First-principles data

MgCd3Se4 [No. 12], +2% uniaxial strain parallel to [100]
functional: HSE
lattice parameter a: 13.48 Å
cell length b: 3.962 Å
lattice constant c: 6.871 Å
density: 6.229 g/cm³
mean nearest-neighbour distance: 2.796 Å
minimum distance from Cd to its nearest neighbors: 2.816 Å

iodine [No. 139], under 4 GPa pressure
functional: PBEsol+D3(BJ)
volume per atom: 30.4 A^3/atom
expt.: I (Cmce) at ambient pressure: volume = 42.63 Å³/atom (diffraction)

Sn2Cd3Hg3Se2Te6 [No. 1]
functional: GGA-PBEsol
E_form: -0.22 eV/atom

Y4Ir7Pb6 [No. 229]
functional: GGA-PBEsol
volume per atom: 20.1 A^3/atom

RbNbP2O8 [No. 12]
functional: GGA-PBEsol
εs: 11.3

V5Ir [No. 65], +1.5% (100) biaxial strain
functional: PET-OMAD-S (machine-learned potential)
energy difference ΔE with respect to the unstrained lattice: 5.165 meV per atom
mean biaxial stress (tension positive): 4.030 GPa

TiIrCuIn [No. 216], +1.6% (111) biaxial strain
functional: r²SCAN
volume per atom: 15.8 A^3/atom

WVS4 [No. 160]
functional: rev-vdW-DF2
volume per atom: 17.4 A^3/atom

Sr2Pt4Si3 [No. 119]
functional: r²SCAN
lattice parameter a: 4.178 Å
lattice constant c: 20.11 Å
density: 9.838 g/cm³
mean nearest-neighbour distance: 2.604 Å

ZnPo [Fm-3m]
functional: r²SCAN
bulk modulus K: 54 GPa

Sr2CuPBi [No. 11]
functional: GGA-PBEsol
lowest zone-center optical phonon frequency (negative if imaginary): 32.26 cm^-1

Sr4In3AuN4 [I4mm]
functional: GGA-PBEsol
volume per atom: 19.5 A^3/atom

AlB2-type TiB2 [P6/mmm], +3.6% uniaxial strain along [11-20], other dimensions held
functional: GGA-PBEsol
DOS near EF (about ±0.2 eV): 0.133 states/eV per atom
energy difference ΔE with respect to the unstrained lattice: 20.34 meV per atom
σ (uniaxial, tension positive): 22.07 GPa

Nb8V [No. 139]
functional: PET-MAD-S 1.6 (machine-learned potential)
remark: without LO-TO splitting
top zone-centre optical mode: 185 cm^-1

C20H16Br4FeS8Se8 [P-1]
functional: r²SCAN
DOS near EF (about ±0.4 eV): 0.111 states/eV per atom
electron spin polarization in an energy window around EF: -38.20 %
maximum local spin moment: 3.804 μ_B

C3H3BrN2O3 [No. 11], +1% biaxial strain in (100), no Poisson relaxation
functional: r2SCAN+D3(BJ)
energy difference ΔE with respect to the unstrained lattice: 0.241 meV per atom
mean biaxial stress (tension positive): 0.320 GPa